Calculated properties

Compound, Symmetry, Case, Functional, Remark, Result, lab value
SrSbO2Cl, Cmcm, -, DFT (PBEsol), without LO-TO splitting, highest-frequency Γ mode without LO–TO splitting 594 cm⁻¹, -
LaCoPoO6, P312, "(11-20) surface, 10.4 Å film", DFT (PBEsol), -, specific surface energy 0.8 J/m2, -
BaPdInSn2, -, "(100)-oriented slab, film thickness ~10 Å, plane indexed on the ordered lattice, Cd replacing the outermost In atoms", HSE12s+SOC, -, calculated band gap 0.0 eV, -
YInSeS2, Cm, -, optB88-vdW, doubtful: it includes the strain energy of another functional's geometry, energy relative to the composition-weighted average of YInSe3 and YInS3 in their P3m1 forms 32.04 meV per atom, -
Cs4ZnAs2, "R-3m, rhombohedral", "(11-20) slab, slab thickness = 15.4 Å", HISS+SOC, -, calculated band gap 1.0 eV, -
In4Fe3RuGa4, "Imm2, orthorhombic", -, DFT (PBEsol), -, density 8.642 g/cm^3; nearest-neighbor distance averaged over all atoms 2.476 Å; a 4.324 Å; lattice parameter b 9.177 Å; unit cell dimension c 9.749 Å; mean nearest-neighbour (NN) distance of ruthenium for a coordination number of 14 2.923 Å, -
NaSrVF6, "P312, trigonal", "neutral interstitial vanadium, relative to the pure elements, supercell of 27 atoms", DFT (PBEsol), -, ΔEf 2.8 eV, -
Ni3CuSn3, "Cm, monoclinic", "(010) slab, slab thickness = 10.1 Å", r²SCAN+rVV10, -, specific surface energy 1.4 J/m2, -
HfTi2Zn3, P4/mmm, "neutral Zn vacancy (next to 8 Ti and 6 Zn), 24-atom cell, from the pure elements", hybrid DFT (HSE06), doubtful: it includes the strain energy of another functional's geometry, ΔEf 2.1 eV, -
HfTiSi, P4/nmm, -, PET-OMat-S (machine-learned potential), without LO-TO splitting, highest-frequency Γ mode without LO–TO splitting 339 cm⁻¹, -
ordered Mo0.75W0.25Pt2, "C2/m, monoclinic", -, PET-OMAD-S (machine-learned potential), -, incompressibility 288 GPa, -
ordered W0.2Mo0.8Se2, "Cm, monoclinic", "free-standing 2D crystal, 1 monolayer", r²SCAN+D3(BJ), -, cleavage energy Ecl 0.5 J/m2, -
Cd5B3O9Cl, "Cm, monoclinic", "neutral oxygen monovacancy (V_O) (site 3 of 5), relative to the pure elements, supercell of 36 atoms", hybrid DFT (HSE06), -, ΔEf 4.8 eV, -
TaNi6Ga, P4/mmm, "W substituting for Ta, 1 in 4", hybrid DFT (HSE06), "doubtful: the average over energy may be far from the value at the Fermi level itself, and can even change the other way", D(E) averaged from about 0.4 eV below to about 0.4 eV above EF 0.262 states/eV per atom, -
Sc3NO3, "P21/m, monoclinic", "(010) slab, slab thickness = 4.7 Å", MACE-MPA-0 (machine-learned potential), -, specific surface energy 1.7 J/m2, -
Sr4Pt2Au, "R-3m, rhombohedral", "(10-11) slab, slab thickness = 8.8 Å", DFT (PBEsol), -, specific surface energy 0.6 J/m2, -
TaNbSi, "Fmmm, orthorhombic", -, vdW-DF2, doubtful: it includes the strain energy of another functional's geometry, ΔHf -0.3 eV atom⁻¹, -
CaMg3, "P63/mmc, hexagonal", "(10-11) slab, slab thickness = 11.8 Å", optB88-vdW, -, E_vac − EF 3.6 eV, -
Zr3MnAl3Si2, "P-62m, hexagonal", "neutral manganese antisite on the silicon site (Mn_Si), periodic cell with 27 atoms", MGGAC, -, D(E) averaged from about 0.4 eV below to about 0.4 eV above EF 0.585 states/eV per atom, -
TiCrP, "P-62m, hexagonal", -, HSE12s, -, V/N 12 Å3/atom, volume = 12.96 Å³/atom (diffraction)
Ta17RuC9, "R3m, rhombohedral", -, DFT (PBEsol), -, D(E) averaged from about 0.4 eV below to about 0.4 eV above EF 0.346 states/eV per atom, -
YScO2, "R-3m, rhombohedral", "(10-10) slab, slab thickness = 10.2 Å", HSE12s, -, calculated band gap 0.0 eV, -
La3Zn8In3, "C2/m, monoclinic", -, rev-vdW-DF2, -, D(E) averaged from about 0.4 eV below to about 0.4 eV above EF 0.523 states/eV per atom, -
Nb10Mo, "C2/m, monoclinic", "neutral oxygen interstitial (O_i), periodic cell with 33 atoms", HSE03, -, D(E) averaged from about 0.4 eV below to about 0.4 eV above EF 0.980 states/eV per atom, -